{"formula": "CeNiC2", "sg": "Amm2", "experiment": "a = 3.876, b = 4.548, c = 6.161 Å (orthorhombic CeNiC2 type, 300 K, neutron powder diffraction, on the paper's own axes)", "xc": "HSEsol", "lattice parameter along the a axis [Å]": 3.845, "length of lattice vector b [Å]": 4.496, "c-axis length [Å]": 6.045}
{"formula": "LuPrSe3", "sg": "Cmcm, no. 63", "experiment": "a = 4.005, b = 12.996, c = 9.865 Å (193 K, diffraction, on the paper's own axes)", "xc": "PBE", "lattice parameter along the a axis [Å]": 4.048, "length of lattice vector b [Å]": 13.160, "c-axis length [Å]": 10.000}
{"formula": "GaSb", "experiment": "zone-centre TO phonon = 230.5 cm⁻¹ (zincblende, 4.2 K, infrared reflection or Raman)", "xc": "PBE+D3", "ν_TO(Γ) [1/cm]": 221}
{"formula": "ZnSe", "experiment": "shear modulus = 28.9 GPa (polycrystal, ultrasonic pulse-echo overlap), Young's modulus = 66 GPa (single crystal), Poisson's ratio = 0.28 (zinc blende), C11 = 80 GPa (300 K), C12 = 50.6 GPa (298 K)", "xc": "vdW-DF2", "orientation-averaged shear modulus G [GPa]": 23.5, "E_iso [GPa]": 60.4, "isotropic Poisson's ratio": 0.283, "C11 [GPa]": 66.5, "C12 [GPa]": 36.4, "C13 [GPa]": 36.4}
{"formula": "Hg2Pt", "sg": "P4/mmm, no. 123", "experiment": "volume = 21.33 Å³/atom (diffraction)", "xc": "HSE06", "volume per atom [Å³ per atom]": 22}
{"formula": "FePS3", "sg": "C2/m, no. 12", "experiment": "ordered moment = 4.52 μB (monoclinic layered, single crystal, for Fe, 2 K, single-crystal neutron diffraction)", "xc": "r2SCAN", "m_spin(Fe) [μ_B]": 3.44}
{"formula": "rocksalt CaS", "experiment": "formation enthalpy = -474.9 kJ/mol (oldhamite, 298 K)", "xc": "r2SCAN", "ΔE_f [eV/atom]": -2.5}
{"formula": "AlOCl", "sg": "Pmmn, no. 59", "experiment": "volume = 16.71 Å³/atom (diffraction)", "xc": "HSE06", "volume per atom [Å³ per atom]": 17}
{"formula": "B2 NiAl", "sg": "Pm-3m", "experiment": "C44 = 112 GPa (B2, single crystal, 298 K)", "xc": "B3LYP", "C33 [GPa]": 218, "C44 [GPa]": 102, "C66 [GPa]": 102}
{"formula": "MgTe2O5", "sg": "Pbcn, no. 60", "xc": "r2SCANh", "electronic dielectric constant": 3.95}
{"formula": "tetragonal Cd3P2", "experiment": "Cd3P2 (Pn-3m): volume = 22.25 Å³/atom (diffraction)", "xc": "PBE+D3", "volume per atom [Å³ per atom]": 23}
{"formula": "chalcopyrite GaCuTe2", "experiment": "bulk modulus = 44 GPa (chalcopyrite)", "xc": "r2SCAN+D3", "bulk elastic modulus [GPa]": 58}
{"formula": "cubic CoSe2", "sg": "Pa-3, no. 205", "experiment": "Debye temperature = 345 K (calorimetric, low-temperature specific heat)", "xc": "optB88-vdW", "sound velocity, longitudinal [km s⁻¹]": 5.24, "v_T [km s⁻¹]": 3.04, "Θ_D [K]": 390}
{"formula": "Sr2YTaO6", "sg": "P21/c", "case": "on the r2SCAN+rVV10 structure", "xc": "r2SCAN", "electronic dielectric constant": 4.04}
{"formula": "L21 GaVNi2", "xc": "r2SCAN+D3", "net spin moment [Bohr magnetons per atom]": 0.0}
{"formula": "211 MAX phase AlNb2C", "xc": "LAK", "volume per atom [Å³ per atom]": 15}
{"formula": "Bi2SrO6", "sg": "P-31m, no. 162", "experiment": "optical gap = 2.0 eV (diffuse reflectance)", "xc": "HSE06", "calculated band gap E_g [eV]": 2.9}
{"formula": "In2Te3", "sg": "Imm2, no. 44", "experiment": "In2Te3 (F-43m): volume = 35.18 Å³/atom (diffraction)", "xc": "rev-vdW-DF2", "volume per atom [Å³ per atom]": 36}
{"formula": "EuKSiS4", "sg": "P21, no. 4", "experiment": "volume = 24.64 Å³/atom (170 K, diffraction)", "xc": "vdW-DF2", "volume per atom [Å³ per atom]": 27}
{"formula": "LiClO4", "sg": "Pnma, no. 62", "experiment": "formation enthalpy = -380.7 kJ/mol (298 K)", "xc": "PET-OMat (a learned potential that was trained on PBE), at its own relaxed structure and not DFT's", "ΔE_f [eV/atom]": -0.5}
{"formula": "RbCuZrS3", "sg": "Cmcm", "experiment": "a = 3.76 Å (single crystal, 293 K, single-crystal X-ray diffraction, on the paper's own axes)", "xc": "PBE+D3", "lattice parameter along the a axis [Å]": 3.722, "length of lattice vector b [Å]": 14.515, "c-axis length [Å]": 9.726}
{"formula": "anatase (TiO2)", "experiment": "highest zone-centre phonon = 639 cm⁻¹ (anatase, powder, Raman)", "xc": "RPBE", "remark": "without LO-TO splitting", "highest phonon wavenumber at q = 0 (without LO–TO splitting) [1/cm]": 581}
{"formula": "SnCs2I6 double perovskite", "xc": "BLYP", "remark": "without LO-TO splitting", "highest phonon wavenumber at q = 0 (without LO–TO splitting) [1/cm]": 133}
{"formula": "Ti5Si3", "sg": "P63/mcm", "experiment": "shear modulus = 96 GPa (single crystal, Hill average of elastic constants measured by resonance), Young's modulus = 225 GPa (Mn5Si3 type), Poisson's ratio = 0.22 (hexagonal D88 (Mn5Si3 type), single crystal, derived from measured single-crystal elastic constants), C11 = 285 GPa (hexagonal Ti5Si3, 298 K), C12 = 106 GPa (single crystal, rectangular parallelepiped resonance), C13 = 53.4 GPa (single crystal, rectangular parallelepiped resonance)", "xc": "LDA", "orientation-averaged shear modulus G [GPa]": 102, "E_iso [GPa]": 252, "isotropic Poisson's ratio": 0.233, "C11 [GPa]": 310, "C12 [GPa]": 127, "C13 [GPa]": 63.8}
{"formula": "Zn2SiO4", "sg": "R-3, no. 148", "experiment": "band gap = 5.4 eV (willemite)", "xc": "HSE06", "calculated band gap E_g [eV]": 4.8}
{"formula": "rocksalt SrO", "experiment": "zone-centre TO phonon = 229 cm⁻¹", "xc": "PET-MAD, harmonic, on a structure that the potential relaxed and DFT didn't", "ν_TO(Γ) [1/cm]": 211}
{"formula": "monoclinic CuF2", "sg": "P21/c, no. 14", "experiment": "formation enthalpy = -1.87 eV/atom (298 K)", "xc": "B3LYP", "ΔE_f [eV/atom]": -1.9}
{"formula": "body-centered tetragonal In", "experiment": "bulk modulus = 41.1 GPa (fct)", "xc": "vdW-DF-cx", "bulk elastic modulus [GPa]": 44}
{"formula": "tetragonal gamma-AlLiO2", "experiment": "AlLiO2 (phase not stated): Debye temperature = 676 K (calorimetric, low-temperature heat capacity)", "xc": "LDA", "sound velocity, longitudinal [km s⁻¹]": 7.94, "v_T [km s⁻¹]": 4.32, "Θ_D [K]": 661}
{"formula": "cubic Y2O3", "sg": "Ia-3", "experiment": "band gap = 5.6 eV (approximate value)", "xc": "r2SCANh", "calculated band gap E_g [eV]": 5.5}
{"formula": "AlZrNi2", "sg": "Fm-3m, no. 225", "xc": "optB88-vdW", "volume per atom [Å³ per atom]": 14}
{"formula": "RhGa3", "sg": "P42/mnm", "experiment": "RhGa3 (Cmc21): volume = 15.56 Å³/atom (diffraction)", "xc": "optB86b-vdW", "volume per atom [Å³ per atom]": 18}